Simulation summary

When a Ta2W(100) slab in Fmmm, No. 69 (9.7 Å film) is calculated with vdW-DF-cx (remark: doubtful: it includes the strain energy of another functional's geometry), the E_surf is 3.61 J/m^2.
When an ordered NiGe0.5Si0.5(010) slab in Pmc21, No. 26 (11.3 Å film) is calculated with GGA-PBE (remark: doubtful: it includes the strain energy of another functional's geometry), the E_surf is 2.07 J/m^2.
When a neutral Ru vacancy (VRu) in TaRu3 in Pm-3m, No. 221 (32-atom cell, Ta-rich) is calculated with PET-MAD-S 1.6 (machine-learned potential), the formation energy is 1.87 eV.
When F incorporated on the O sublattice (FO) in MgSiO3 in R3c, No. 161 (1 in 24) is calculated with mBJ, the total magnetization of the cell is 1 Bohr magnetons and the largest atomic spin magnetic moment is 0.382 Bohr magnetons.
When scheelite-type CaSeO4 is calculated with r²SCAN, the unit-cell parameter a is 5.053 Å and the unit cell dimension c is 11.63 Å. In experiments on it, a = 5.048, c = 11.664 Å (synchrotron X-ray powder diffraction).
We ran HSE06@PBE on a sheet of α-PbO in P4/nmm (1 layer) and found that its calculated lowest direct bandgap is 3.633 eV. Experimentally, bulk PbO (P4/nmm) has a smallest direct gap of 2.84 eV (300 K, optical absorption).
We ran vdW-DF2 on Bi incorporated on the Ti sublattice (BiTi) in ordered Hf0.75Ti0.25S1.25Se0.75 in P3m1, No. 156 (1 in 4) (remark: doubtful: it includes the strain energy of another functional's geometry) and found that its substitution energy E_sub is 3.76 eV.
When a sheet of InBiSb2Te6 is calculated with GGA-PBE (remark: doubtful: it includes the strain energy of another functional's geometry), the alloy formation energy referenced to the corresponding BiSbTe3 and InSbTe3 sheets is 4.439 meV/atom.